With r2SCAN, we obtain for Al$_4$CO$_4$ [Cmc2$_1$] (under uniaxial strain of +0.5% in the [001] direction) a theoretical band gap of 4.33 eV.

Calculations on C12H12Br2Cl2AuN2 [P-1] ([100] axis strained uniaxially by +2.4%) with optB88-vdW yield a theoretical band gap of 0.00 eV.

Calculations on Au$_2$InGaTe$_4$ [I$\bar{4}$2m] with HSE06 yield a theoretical band gap of 0.00 eV.

Calculations on AgCu$_2$I$_4$ [P$\bar{4}$2m] ((110) plane strained biaxially by -1%) with PBEsol yield a theoretical band gap of 0.00 eV.

Calculations on Ir$_2$CoAl$_4$ [P4/mmm] with WC yield a theoretical band gap of 0.00 eV.

Calculations on BaSrSbBr [R3m] (same cell size and shape as BaSrSbI) with r2SCAN yield a theoretical band gap of 1.54 eV.

With EV93, we obtain for NiIr$_2$Se$_4$ [C2/m] a theoretical band gap of 0.00 eV.

Calculations on Rb2LiGaF6 [Fm-3m] (on the lattice of K2LiGaF6) with PBEsol yield a theoretical band gap of 6.68 eV.

Calculations on beta-GaSe [P63/mmc] (+2% uniaxial strain along [11-20], other dimensions held) with rev-vdW-DF2 yield a theoretical band gap of 0.52 eV. In the lab, unstrained GaSe (P63/mmc) shows a band gap of 1.98 eV (295 K, optical absorption).

Calculations on post-aragonite CaCO$_3$ with LDA yield a theoretical band gap of 4.12 eV.

Calculations on C$_4$H$_9$NO$_2$Te [P$\bar{1}$] with r2SCANh yield a theoretical band gap of 3.54 eV.

With BEEF-vdW, we obtain for YTaPb [P4/nmm] a theoretical band gap of 0.00 eV.

With BLYP, we obtain for Sr$_2$Cu$_3$O$_5$ [Cmmm] ((010) plane strained biaxially by +2%) a theoretical band gap of 0.00 eV.

Calculations on Y$_3$Si$_2$C$_2$ [I4/mmm] (same cell size and shape as U$_3$Si$_2$C$_2$) with HSE06 (remark: doubtful: it relaxed to a cell whose proportions differ from the given one's by over 8%) yield a theoretical band gap of 0.00 eV.

Calculations on InSn$_2$ [I4/mmm] with HSE06 (remark: doubtful: it relaxed to a cell whose proportions differ from the given one's by over 8%) yield a theoretical band gap of 0.00 eV.

With rev-vdW-DF2, we obtain for Nb3TeSe [Cmcm] a theoretical band gap of 0.00 eV.

With r2SCAN-L, we obtain for Ti$_3$GaC [Pm$\bar{3}$m] ((001) plane strained biaxially by +1.5%) a theoretical band gap of 0.00 eV.

Calculations on CsOsF$_6$ [R$\bar{3}$m] (+1% uniaxial deformation along [1$\bar{1}$00], cell otherwise fixed) with HSE06 yield a theoretical band gap of 3.65 eV.

With LDA, we obtain for Ti$_4$O$_5$ [I4/m] (biaxially strained by +2% in the (001) plane, cell otherwise fixed) a theoretical band gap of 0.00 eV.

With PBEsol, we obtain for Cu$_4$In$_4$Se$_7$S [Imm2] (under uniaxial strain of -3.6% in the [010] direction) a theoretical band gap of 0.00 eV.

Calculations on Ca2Ir3As4 [P4mm] (+1.5% uniaxial strain along [001], other dimensions held) with PBEsol yield a theoretical band gap of 0.00 eV.

Calculations on Heusler TiFe$_2$Sn with HSEsol yield a theoretical band gap of 1.51 eV.

Calculations on C$_2$H$_6$IN [Pbca] with HSE06+D3 yield a theoretical band gap of 3.39 eV.

With LDA, we obtain for Ti5WRu4 [P4/mmm] a theoretical band gap of 0.00 eV.

With r2SCAN, we obtain for NiPt3O8 [P-3m1] (+1.5% biaxial strain in the (0001) plane) a theoretical band gap of 0.78 eV.

Calculations on La$_2$BiTe [Pmmn] with HSE06 yield a theoretical band gap of 0.00 eV.

Calculations on Ga$_4$C$_3$ [R$\bar{3}$m] with HSE06 yield a theoretical band gap of 1.10 eV.

With DSH, we obtain for orthorhombic tridymite (SiO2) [C2221] a theoretical band gap of 10.62 eV. Experimentally, SiO2 (quartz, P3121) has a band gap of 9.0 eV (approximate).

With r2SCAN, we obtain for Be$_2$GeSiBi$_4$ [I$\bar{4}$] a theoretical band gap of 0.00 eV.

With HSE06+D3(BJ), we obtain for Ga$_4$N$_2$PAs [Pmm2] (remark: doubtful) a theoretical band gap of 0.28 eV.

With PBEsol, we obtain for Li$_2$HgSiS$_2$Se$_2$ [C2] a theoretical band gap of 2.12 eV.

Calculations on Co2Cu [I4/mcm] with r2SCAN yield a theoretical band gap of 0.00 eV.